DFT results

r2SCAN's bands fitted to HSE06's (with spin-orbit coupling) gives ordered InSe$_{0.75}$S$_{0.25}$ [Cm] (temperature: 600, bands: hse06, carriers: holes, doping: 19) an energy gap E$_g$ of the band structure used, at the HSE06+SOC level of 1.27 eV. r2SCAN+U gives O3-KCrO$_2$ a density of 4.25 g/cm3 and an energy above the convex hull of competing phases of -66 meV per atom. r2SCAN+rVV10 predicts that ZnInAsS [R3m] has a volume of 24.0 Å³ per atom. r2SCAN+rVV10 gives Ga$_3$Se$_4$ [P-43m] an a-axis plasma energy ħω_p of 3.58 eV, an intraband plasma frequency for b-axis polarisation of 3.58 eV, a plasma energy along the c direction of 3.58 eV and an intraband plasma frequency maximised over crystal directions of 3.58 eV. optB86b-vdW predicts that Cs$_2$Se$_3$ [Cmc2$_1$] has an E$_{form}$ of -0.90 eV/atom. r2SCAN0 predicts that Ba$_4$ZrO$_6$ [R-3c] (remark: without LO-TO splitting) has a highest-frequency Γ mode without LO–TO splitting of 596 cm-1. HSE06 predicts that delafossite AgAlO$_2$ [R-3m] has a calculated E$_{gap}$ of 2.80 eV. Measurements on it find a band gap of 3.2 eV (3-layer polytype, powder, diffuse reflectance). Boltzmann equation in r2SCAN+U predicts that Bi$_2$NiO$_6$ [P4$_2$/mnm] (remark: without scattering by spins) has a r2SCAN+U Boltzmann-transport phonon thermal conductivity anisotropy factor (highest/lowest direction) at T = 300 K of 1.05, a smallest eigenvalue of the κ$_{lat}$ tensor (r2SCAN+U, T = 300 K) of 10.69 W/m-K and a r2SCAN+U BTE lattice thermal conductivity κ$_{lat}$ at 300 K, averaged over x, y and z of 10.86 W/m-K.